First-principles data

CdMgO₁₀Zn₈ in No. 156, +1% uniaxial strain along [1-100] / DFT (PBEsol) (remark: doubtful: the gap is so narrow that the bands may be inverted) / conduction-band effective mass: 0.15 mₑ
SeSn, 2D sheet, on the lattice of GeSe / DFT (PBEsol) / conduction band minimum below the vacuum level: 3.23 eV
O₂Zr in No. 141, on the lattice of TiO2 / DFT (LDA) / calculated minimum direct energy gap: 3.876 eV; vs experimental value: unstrained O2Zr (monoclinic, P21/c): smallest direct gap = 5.3 eV (electron energy loss spectroscopy)
cubic antiperovskite AsBa₃N, +1% uniaxial strain along [111] / DFT (r2SCAN) / lowest ω_opt(Γ) (< 0 if imaginary): -193.3 cm-1
B₂C₂HgLi in No. 164 / PET-OMat-S (machine-learned potential) / E_f: 0.00 eV/atom
LuO₃Y in No. 194 / DFT (PBE) / conduction-band effective mass: 0.39 mₑ
orthorhombic AgCl₂Cs / DFT (PBEsol) / lowest ω_opt(Γ) (< 0 if imaginary): 32.23 cm-1 / ⟨ε_∞⟩: 3.495 / polarization-averaged long-wavelength refractive index: 1.869
Al₄CuPt in No. 123 / WC (remark: doubtful: it includes the strain energy of another functional's geometry) / E_f: -0.34 eV/atom
Nb2SeTe3, sheet, +0.8% uniaxial strain along a shortest lattice vector / DFT (r2SCAN) / WF: 5.28 eV
AlAsIn₂P₂ in No. 44 / HSE06@PBE / calculated minimum direct energy gap: 1.819 eV
CuFeI4 in Cm / DFT (LDA) (remark: doubtful) / average volume per atom: 27.5 A^3/atom
In₃N₈V₃ in No. 6, +3.6% biaxial strain in the (001) plane, other dimensions held / DFT (LDA) / conduction-band effective mass: 1.62 mₑ
cubic perovskite O₃SnSr, +1% uniaxial strain along [001] / DFT (PBE) / lowest ω_opt(Γ) (< 0 if imaginary): 40.29 cm-1 / ⟨ε_∞⟩: 4.464 / polarization-averaged long-wavelength refractive index: 2.113
MgPb₃ in No. 221 / PET-OMat-S (machine-learned potential) / Voigt–Reuss–Hill shear modulus: 8.73 GPa / Hill Young's modulus E_H: 24.39 GPa / elastic tensor component C11: 48.10 GPa / elastic tensor component C12: 35.61 GPa / elastic tensor component C44: 10.92 GPa
Al₄S₃Se₃ in No. 10, +1.5% uniaxial strain along [100] / PBE+D3(BJ) / average volume per atom: 19.9 A^3/atom
C₄Hf₃Zr₃ in No. 156 / MACE-MPA-0 (machine-learned potential) / lowest ω_opt(Γ) (< 0 if imaginary): -32.89 cm-1
SSe₂Sn₃ in No. 139 / DFT (PBEsol) / E_f: -0.44 eV/atom
As₃CaLi₃Mn in No. 148 / DFT (PBE) / hole effective mass m_h* harmonically averaged over directions: 0.792 mₑ / maximum spin magnetic moment on a single atom: 2.190 Bohr magnetons
Ge₃SnTe₄ in No. 166, +0.8% biaxial strain in the (10-10) plane / PET-OMat-S (machine-learned potential) / average volume per atom: 28.7 A^3/atom
MgMnO₈Ti₄ in No. 216 / MACE-MPA-0 (machine-learned potential) / average volume per atom: 11.4 A^3/atom
FeMnNi₃Pt₃ in No. 115, on the lattice of MnFeCo3Ni3 / vdW-DF2 / average DOS within approximately ±0.2 eV of the Fermi level: 0.750 states/eV per atom / spin polarization near the Fermi level: -21.90 % / maximum spin magnetic moment on a single atom: 3.249 Bohr magnetons
CoMnNiPt in No. 25, -0.5% biaxial strain in the (100) plane / DFT (PBEsol) / average DOS within approximately ±0.2 eV of the Fermi level: 1.172 states/eV per atom / average Fermi velocity: 2.237 10⁵ m/s / spin polarization near the Fermi level: -13.06 % / maximum spin magnetic moment on a single atom: 3.174 Bohr magnetons / strain-induced change in total energy: 1.031 meV/atom / direction-averaged in-plane stress σ_ip (positive for tension): -2.061 GPa
AlCo₆P₄ in No. 187 / PET-OMat-S (machine-learned potential) / lowest ω_opt(Γ) (< 0 if imaginary): 130.2 cm-1
C₂CrTa in No. 123 / DFT (r2SCAN) / net magnetization: 0.63 μB per atom
CNb₂Si in No. 166, at 15 GPa / RPBE / average DOS within approximately ±0.2 eV of the Fermi level: 0.639 states/eV per atom / average Fermi velocity: 4.746 10⁵ m/s
MnO₃Pb in No. 194 / DFT (LDA) / lowest ω_opt(Γ) (< 0 if imaginary): -59.27 cm-1
α-Li₃N, +3% biaxial strain in the (10-10) plane / DFT (PBEsol) / average volume per atom: 11.4 A^3/atom; vs experimental value: unstrained Li3N (P6/mmm): volume = 11.36 Å³/atom (diffraction)
MgCdZnS3 in P3m1 / HSE06@PBE / calculated minimum direct energy gap: 2.759 eV
La₅Pb₃ in No. 193 / DFT (r2SCAN) / average volume per atom: 35.6 A^3/atom
SeTe₃W₂ in No. 156, +1.2% biaxial strain in the (0001) plane / HSEsol / calculated band gap: 0.92 eV
Mg₃O₄Zn in No. 221, +1.6% biaxial strain in the (001) plane / PET-MAD-S 1.6 (machine-learned potential) / strain-induced change in total energy: 4.454 meV/atom / direction-averaged in-plane stress σ_ip (positive for tension): 4.547 GPa
HfN₃Zr₂ in No. 194 / DFT (PBEsol) / calculated band gap: 0.00 eV